Crystal; Symmetry; Case; Method; Remark; Result; lab value
Ni2Mo3O8; P6_3mc; gold incorporated on the nickel sublattice (Au_{Ni}) (6-fold site), site fraction 1/4; r2SCAN; doubtful: the cells may differ in a second way, such as a distortion that only some of them made, so their differences needn't come from the stated change; "unit-cell parameter a 5.723 Å; c lattice constant 10.57 Å; avg. dopant–NN distance (6 neighbors) 2.379 Å; change in cell volume per atom 6.562 %"; -
LaNiRuGe2 (100); I-4m2; d_slab = 12.2 Å; r²SCAN+rVV10; -; electronic density of states near the Fermi level (within about 0.2 eV) 0.449 states/eV per atom; -
CoAl (11-20); P3m1; d_slab = 8.0 Å; PBEsol; -; vacuum work function 4.23 eV; -
ZrSc3Co8Al4; Pm-3m; -; r2SCAN; -; E_f -0.38 eV per atom; -
Cs3F2Cl (10-10); P-3m1; d_slab = 3.8 Å; PBEsol; -; calculated lowest direct band-gap energy E_dir 4.132 eV; -
Sr4AuN2I; R-3m; neutral Au vacancy, 32-atom cell; HSE06; -; "calculated largest spacing between adjacent energy levels near the Fermi level 1.008 eV; total spin moment per cell 1 Bohr magnetons; highest spin magnetic moment among all atomic sites 0.042 Bohr magnetons"; -
Sr3V2O8; R-3m; iridium incorporated on the strontium sublattice (Ir_{Sr}) (10-fold site), site fraction 1/6; PBEsol; doubtful; calculated largest spacing between adjacent energy levels near the Fermi level 0.581 eV; undoped Sr3V2O8 (rhombohedral, R-3m): optical gap 3.85 eV (fundamental absorption boundary, optical absorption)
Ni6Si7Ge; Pm; -; LDA; -; electronic density of states near the Fermi level (within about 0.4 eV) 0.323 states/eV per atom; -
SrWO4; C2/c; Rh substituting for W, 1 in 4; optB88-vdW; -; "total spin moment per cell 1 Bohr magnetons; highest spin magnetic moment among all atomic sites 0.402 Bohr magnetons"; -
thortveitite (Sc2Si2O7); -; rhenium incorporated on the scandium sublattice (Re_{Sc}), site fraction 1/8; TASK; -; "total spin moment per cell 2 Bohr magnetons; highest spin magnetic moment among all atomic sites 1.902 Bohr magnetons"; -
Hf3V2Ge3; P63/mcm; -; vdW-DF2; -; electronic density of states near the Fermi level (within about 0.4 eV) 0.634 states/eV per atom; -
K2HF; P4/mmm; strontium incorporated on the potassium sublattice (Sr_{K}) (next to 4 F and 2 H), site fraction 1/16; mBEEF; doubtful: it includes the strain energy of another functional's geometry; energy of substitution 1.26 eV; -
ordered In0.25Ga0.75As0.5Sb0.5; Fmm2; -; PBEsol; -; mean atomic volume 26.9 Å³/atom; -
ordered GeS0.5Te0.5 (110); P2_1/m; d_slab = 13.1 Å; PBEsol; -; electron affinity (EA) 4.26 eV; -
TiVGe (001); Pnma; d_slab = 8.0 Å; PBEsol; -; calculated E_gap 0.00 eV; -
ordered In0.25Ga0.75As0.25Sb0.75 (11-20); R3m; d_slab = 4.3 Å; PBEsol; -; ionisation energy 4.95 eV; -
CuAlO2; Cmcm; -; PBEsol; -; mean atomic volume 9.9 Å³/atom; CuAlO2 (R-3m): volume 10.04 Å³/atom (diffraction)
AgSbS3; C2/m; -; PBEsol; -; electronic density of states near the Fermi level (within about 0.4 eV) 0.394 states/eV per atom; -
Cs2LiFeCl6; Fm-3m; -; HSE06; not the ground state; highest spin magnetic moment among all atomic sites 4.196 Bohr magnetons; -
Ni2AuZn; -; slab cut parallel to the (100) plane, slab thickness of about 8 Å, indexed in the ordered cell, Au atoms nearest the surface replaced with Ag; HSE06; doubtful: the cells may be in different spin or electronic states, so their differences needn't come from the stated change; vacuum work function 4.25 eV; -
ilmenite-type ZnSiO3; -; nickel incorporated on the silicon sublattice (Ni_{Si}), site fraction 1/14; HSEsol; -; calculated ε(lowest unoccupied) − ε(highest occupied) 3.412 eV; -
Ca3Cu8Ga3; P-1; neutral antisite gallium on the copper sublattice (Ga_{Cu}) (next to 3 Ca, 3 Cu and 4 Ga), supercell of 28 atoms; PBEsol; -; electronic density of states near the Fermi level (within about 0.4 eV) 0.411 states/eV per atom; -
KCaBr3; R-3; neutral bromine vacancy (V_{Br}), 30-atom simulation cell, with respect to the elemental phases; r2SCAN; -; defect formation enthalpy ΔH_f 4.51 eV; -
monoclinic TaTe2; C2/m; iodine incorporated on the tellurium sublattice (I_{Te}) (site 2 of 3), site fraction 1/18; LDA; doubtful: it includes the strain energy of another functional's geometry; energy of substitution -0.34 eV; -
MgCdHg2Te4; R3m; (11-20) surface, 11.5 Å film; r2SCAN; -; electron affinity (EA) 4.13 eV; -
ScZrP2; R-3m; titanium incorporated on the zirconium sublattice (Ti_{Zr}), site fraction 1/7; PBEsol; -; electronic density of states near the Fermi level (within about 0.4 eV) 0.376 states/eV per atom; -
Zr2TiSn2Se10; P3m1; neutral Se vacancy (site 7 of 10), 45-atom cell, from the pure elements; vdW-DF-cx; doubtful: it includes the strain energy of another functional's geometry; defect formation enthalpy ΔH_f 1.28 eV; -
orthorhombic YInO3 (001); -; d_slab = 10.9 Å; HSE06; -; calculated E_gap 3.37 eV; bulk YInO3 (P63cm): band gap 3.8 eV (powder, diffuse reflectance edge)
Ba2Mg2AsPO; Cmcm; -; SevenNet-l3i5 (machine-learned potential); -; B_0 41 GPa; -
ordered ZnSe0.25S0.25Te0.5; I-4; -; SG4; -; "longitudinal sound velocity v_l (polycrystalline) 4.187 km s⁻¹; S-wave velocity of the polycrystalline material 2.202 km s⁻¹; Debye temperature Θ_D from the average sound velocity 253.9 K"; -
V4Pd5; I4/mmm; -; MEAM (force field); -; mean atomic volume 14.4 Å³/atom; -
V2FeGa (110); Ama2; d_slab = 5.6 Å; PBEsol; doubtful; vacuum work function 4.49 eV; -